Pr2Re3B6 (C2/c): theory against experiment

Volume
- calculated, DFT-r2SCAN: 12.59 Å³/atom
- measured: 12.39 Å³/atom (diffraction)